DFT results

| Crystal | Symmetry | System | Functional | Remark | Result | lab value |
|---|---|---|---|---|---|---|
| Ba$_{2}$ZrPbO$_{6}$ | P4/mmm, No. 123 | - | PBE | - | Hill-averaged shear modulus G$_{H}$ 76.53 GPa; aggregate Young's modulus Y (VRH) 190.9 GPa; elastic modulus C$_{11}$ 243.0 GPa; elastic modulus C$_{12}$ 68.45 GPa; elastic modulus C$_{13}$ 67.91 GPa | - |
| Cr$_{5}$Te$_{8}$ | P$\bar{3}$m1, No. 164 | - | LDA | - | cell volume per atom 23 Å^3/atom | - |
| anti-CdCl2-type Cs$_{2}$O | R$\bar{3}$m, No. 166 | (0001) biaxial strain, ε = -2.25% | RPBE | doubtful: it relaxed to a cell whose proportions differ from the given one's by over 8% | total energy per atom referenced to zero strain 3.488 meV/atom; average in-plane stress (σ$_{xx}$ + σ$_{yy}$)/2 (tensile > 0) -0.506 GPa | - |
| MnCo$_{3}$ | P4/mmm, No. 123 | - | MACE-MPA-0 (machine-learned potential) | - | cell volume per atom 12 Å^3/atom | - |
| MoRu2Al | Fm-3m | at 6 GPa | revPBE | - | N(E) within ~0.2 eV of E$_{F}$ 0.935 states/eV per atom; avg. Fermi velocity v$_{F}$ 2.424 10⁵ m/s | - |
| GeO$_{2}$ | C2/c, No. 15 | (001) biaxial strain, ε = -0.8% | PET-OMat-S (machine-learned potential) | - | cell volume per atom 16 Å^3/atom | unstrained GeO2 (P42/mnm): volume 9.20 Å³/atom (diffraction) |
| MoNiGeSi | P21/m | - | PBE | - | ΔH$_{f}$ -0.2 eV atom⁻¹ | - |
| Mn$_{2}$SbPSe$_{6}$ | R3, No. 146 | (0001) biaxial strain, ε = -1.2% | rVV10 | - | cell volume per atom 24 Å^3/atom | - |
| Ba3CaTa2O9 | P63/mmc | - | r2SCAN | - | electron effective mass 0.91 m0 | - |
| 8H-SiC | P63mc | - | HSE06@PBE | - | theoretical lowest direct bandgap 3.897 eV | SiC (cubic, F-43m): smallest direct gap 6.0 eV (300 K) |
| ordered Ga$_{0.25}$Al$_{0.75}$P$_{0.5}$As$_{0.5}$ | Pm, No. 6 | ε$_{biax}$ = +2% in the (001) plane, all other strains zero | HSE06 | - | theoretical lowest direct bandgap 2.238 eV | - |
| Li$_{2}$CrO$_{4}$ | Cmcm, No. 63 | - | PET-OMAD-S (machine-learned potential) | - | bulk elastic modulus 54 GPa | - |